[revTPSS] orthorhombic ordered PbS0.8Se0.2 [Immm], (010) slab, 5.9 Å film (remark: doubtful: it includes the strain energy of another functional's geometry): surface formation energy = 0.1 J/m²
[PBE0@PBE] cubic SnS2 (tin(IV) sulfide) [Fd-3m], (001) slab, 13.2 Å film: calculated Eg = 2.4 eV [experiment: bulk SnS2 (2H polytype, hexagonal layered, P-3m1): band gap = 2.25 eV (single crystal, 300 K, FTIR optical absorption)]
[DFT (PBEsol)] hexagonal intermetallic NiAg [P-6m2], (11-20) slab, 4.0 Å film (remark: doubtful): DOS near EF (about ±0.2 eV) = 1.250 states/eV per atom, largest on-site spin moment = 0.670 μB
[DFT (PBE)] SnSiGe2 [P-4m2]: atomic volume = 26 Å³ per atom